DFT-r2SCAN gives Mg3ZnO4 (P-6m2) a volume per atom of 11.0 Å³ per atom.
r2SCAN+rVV10 gives ordered TiS$_{1.5}$Se$_{0.5}$ (Pm, #6) a volume per atom of 20.0 Å³ per atom.
optPBE-vdW predicts that Sr2Rh (Fm-3m) has a volume per atom of 33.0 Å³ per atom.
DFT-PBEsol predicts that AgBSiO4 (I-4) has a volume per atom of 11.1 Å³ per atom.
WC predicts that Cl$_{4}$K$_{2}$S (I4/mmm, #139) has a volume per atom of 28.6 Å³ per atom.
DFT-HSE06 gives AgGa$_{2}$InLa (C2, #5) a volume per atom of 22.4 Å³ per atom.
DFT-HSE06 gives Sc2MgSe4 (R3m) a volume per atom of 26.2 Å³ per atom.
Measurements on CaClF (P4/nmm) find a volume of 17.23 Å³/atom (diffraction). HSE06+D3(BJ) gives CaClF (R-3m, #166) a volume per atom of 19.8 Å³ per atom.
r2SCAN+rVV10 gives AgBa$_{4}$C$_{2}$NaO$_{10}$ (I-42m, #121) (under 12 GPa) a volume per atom of 13.2 Å³ per atom.
SevenNet-l3i5 (machine-learned potential) predicts that OsTi$_{2}$ (P-3m1, #164) has a volume per atom of 15.4 Å³ per atom.
BLYP gives Ni$_{2}$Si$_{2}$V (I4/mmm, #139) a volume per atom of 13.2 Å³ per atom.
DFT-r2SCAN predicts that B3GaSb4 (P3m1) has a volume per atom of 20.4 Å³ per atom.
r2SCAN+D3(BJ)-ATM gives BiCdFSr (P4/nmm, #129) (-1% uniaxial deformation along [110]) a volume per atom of 24.2 Å³ per atom.
SevenNet-l3i5 (machine-learned potential) predicts that LiPtScSi (F-43m, #216) ((001) biaxial strain, ε = -1%) has a volume per atom of 15.1 Å³ per atom.
DFT-r2SCAN predicts that CaGe4O9 (C2) (-0.5% biaxial strain in the (010) plane) has a volume per atom of 12.1 Å³ per atom.
DFT-PBEsol gives CdCsNaO$_{2}$ (C2/m, #12) a volume per atom of 19.2 Å³ per atom.